Task: estimate the DFT (r2SCAN) result for orthorhombic CGe8Si (space group Imm2).
Answer: average volume per atom 20.1 Å³ per atom

Task: estimate the r2SCAN+D3(BJ) result for tetragonal CuO2Zn (space group P4/mmm).
Answer: average volume per atom 9.3 Å³ per atom

Q: What does DFT (r2SCAN) give for rhombohedral Ba3LaO9Y3 (space group R3)?
A: The average volume per atom is 17.8 Å³ per atom.

Task: estimate the PET-OMat-S (machine-learned potential) result for zircon-type lutetium phosphate (under uniaxial strain of +3% in the [001] direction).
Answer: average volume per atom 11.7 Å³ per atom
Measurements on unstrained LuPO4 (I41/amd) find a volume of 11.44 Å³/atom (298 K, diffraction).

Task: estimate the GFN1-xTB (tight binding) result for tetragonal Al3In2P5 (space group I-4m2).
Answer: average volume per atom 23.4 Å³ per atom

Task: estimate the DFT (LDA) result for monoclinic CaGe4O9 (space group C2) (+1% (010) biaxial strain).
Answer: average volume per atom 11.8 Å³ per atom

Task: estimate the DFT (r2SCAN) result for cubic Au3BMg (space group Pm-3m).
Answer: average volume per atom 16.7 Å³ per atom

Task: estimate the hybrid DFT (HSE06) result for monoclinic GaInMo2O6 (space group Pm).
Answer: average volume per atom 13.2 Å³ per atom